Calculated properties

At the GW (G0W0@PBE) level, GeSi$_{5}$ (space group P3m1, #156) (at 1 GPa) shows a calculated electronic band gap of 0.9 eV.
At the HSE06@PBE level, SnCdO$_{2}$ (space group I4mm, #107) shows a calculated electronic band gap of 1.2 eV.
At the r²SCAN level, PtSnS$_{4}$ (space group P2/m, #10) (-2.25% biaxial strain in the (001) plane, other dimensions held) shows a calculated electronic band gap of 0.8 eV.
At the HSE06 level, NiVSbO6 (space group Cc) (remark: not the ground state) shows a calculated electronic band gap of 2.5 eV.
According to PBEsol, LaLuGa2S6 (space group P4/mmm) has a calculated electronic band gap of 0.0 eV.
At the SCAN level, Sn$_{2}$Ag$_{3}$Au$_{3}$ (space group Pm, #6) shows a calculated electronic band gap of 0.0 eV.
At the r²SCAN level, CoWGe$_{2}$Si$_{2}$ (space group P4/mmm, #123) shows a calculated electronic band gap of 0.0 eV.
According to vdW-DF-cx, rock-salt MgSe (space group Fm-3m) has a calculated electronic band gap of 2.1 eV. As measured, MgSe (zincblende, F-43m) has a band gap of 4.0 eV.
At the PBE0 level, HfZrCa$_{2}$O$_{6}$ (space group P4/mmm, #123) shows a calculated electronic band gap of 5.8 eV.
At the BLYP level, L12 Cu$_{3}$Au (+0.8% biaxial strain in the (001) plane) shows a calculated electronic band gap of 0.0 eV. When unstrained Cu3Au (Pm-3m) is measured, the band gap is 0 eV (a metal, no gap).
At the LDA level, anti-K2NiF4-type Bi$_{2}$Ca$_{4}$O shows a calculated electronic band gap of 0.7 eV.
According to HSEsol, a sheet of SnMgO2 (-3% uniaxial strain along a shortest lattice vector) has a calculated electronic band gap of 3.2 eV.
At the WC level, Zn2SSe (space group P3m1) shows a calculated electronic band gap of 1.3 eV.
At the PBE level, L10 FePd shows a calculated electronic band gap of 0.0 eV.
According to HSE06, SiO$_{2}$ (space group Fd$\bar{3}$m, #227) (at 3 GPa) has a calculated electronic band gap of 7.2 eV. When SiO2 (amorphous, fused silica) at ambient pressure is measured, the band gap is 9.0 eV (298 K).
At the PBEsol level, ordered Sc$_{0.75}$In$_{0.25}$N (space group Cmmm, #65) (-2.4% biaxial strain in the (001) plane) shows a calculated electronic band gap of 0.5 eV.
According to mBJ, MoTiLiNaO$_{6}$ (space group R3, #146) has a calculated electronic band gap of 3.0 eV.
At the HSE06@PBE level, AlYO$_{3}$ (space group R$\bar{3}$, #148) shows a calculated electronic band gap of 6.6 eV.
At the r²SCAN level, SnTiTe$_{4}$ (space group P3m1, #156) (at 1.5 GPa) shows a calculated electronic band gap of 0.0 eV.
At the PBE+D3(BJ) level, Mg2Si (space group Fm-3m) shows a calculated electronic band gap of 0.2 eV. When Mg2Si (Fm-3m) is measured, the band gap is 0.77 eV (antifluorite, 0 K).
At the LDA level, NbCrO$_{4}$ (space group I$\bar{4}$m2, #119) (+3% biaxial strain in the (001) plane, other dimensions held) shows a calculated electronic band gap of 0.0 eV. As measured, unstrained NbCrO4 (alloy, P42/mnm) has a band gap of 2.39 eV (UV-vis diffuse reflectance).
According to HSEsol, InGaN2 (space group P3m1) (at 4 GPa) has a calculated electronic band gap of 1.4 eV. In experiments on In0.5Ga0.5N (alloy, wurtzite, P63mc), the band gap is 1.75 eV (film, 295 K, optical absorption).
At the PBE level, Heusler SnNi$_{2}$Mn (+2% uniaxial strain along [110]) shows a calculated electronic band gap of 0.0 eV.
At the rVV10 level, RePBr (space group P$\bar{6}$m2, #187) shows a calculated electronic band gap of 0.0 eV.
At the HSE06 level, C (space group Fmmm) (-1% uniaxial strain along [100]) shows a calculated electronic band gap of 0.0 eV. As measured, unstrained C (diamond, Fd-3m) has a band gap of 5.5 eV (298 K).
According to HSE06@PBE, γ-P$_{3}$N$_{5}$ (-3.6% biaxial strain in the (001) plane) has a calculated electronic band gap of 4.0 eV. In the lab, P3N5 (amorphous) shows an optical gap of 5.1 eV (film, approximate value).
At the LDA level, Hg8S3Se3Te2 (space group P3m1) shows a calculated electronic band gap of 0.0 eV.
According to HSE06, NaCl-type CsBr has a calculated electronic band gap of 5.5 eV. Experimentally, CsBr (Pm-3m) has a band gap of 7.3 eV.
At the GW (G0W0@PBE) level, wurtzite BAs (space group P6$_{3}$mc, #186) (+2.4% biaxial strain in the (0001) plane) shows a calculated electronic band gap of 1.6 eV. In experiments on unstrained BAs (cubic (zinc blende), F-43m), the band gap is 1.82 eV (single crystal, 300 K, UV-visible absorption).
At the PBE level, sulvanite-type TaCu$_{3}$S$_{4}$ (space group P$\bar{4}$3m, #215) shows a calculated electronic band gap of 2.0 eV. In the lab, it shows a band gap of 2.75 eV (powder, optical measurement).
According to SCAN, a two-dimensional (2D) nanosheet of ordered W$_{0.5}$Mo$_{0.5}$Se$_{2}$ (on the lattice of WMoS4) has a calculated electronic band gap of 1.5 eV.
At the LDA+U level, CoLaO$_{2}$Se (space group Pmm2, #25) (on the lattice of LaCoO2S) shows a calculated electronic band gap of 0.0 eV.